Task: estimate the WC result for Sc2InN3 (P-3m1, #164).
Answer: calculated band gap 1.0 eV

Experimentally, unstrained SrSnO3 (Pnma) has a band gap of 4.1 eV.
Q: What does r²SCAN give for SrSnO3 (Imma, #74) (under uniaxial strain of +2.4% in the [100] direction)?
A: The calculated band gap is 2.0 eV.

Task: estimate the HSE06@PBE result for Sn2ZnO3 (P4mm, #99).
Answer: calculated band gap 1.8 eV

Task: estimate the PBE+D3(BJ) result for HfPtS4 (P2/m, #10) (under uniaxial strain of +2% in the [100] direction).
Answer: calculated band gap 0.7 eV

Task: estimate the HSE06@PBE result for MgCdZn2O4 (Amm2, #38) (under uniaxial strain of +0.8% in the [010] direction).
Answer: calculated band gap 2.3 eV

Task: estimate the HSE06@PBE result for LiBeSb (P63/mmc).
Answer: calculated band gap 1.5 eV

Q: What does PBEsol give for ZrGeO4 (I-4m2, #119) (under 6 GPa pressure)?
A: The calculated band gap is 3.3 eV.

As measured, unstrained Re (phase not stated) has a band gap of 0 eV (a metal, no gap).
Task: estimate the r²SCAN result for Re (P6_3/mmc, #194) (+3% [0001] uniaxial strain, lateral dimensions fixed).
Answer: calculated band gap 0.0 eV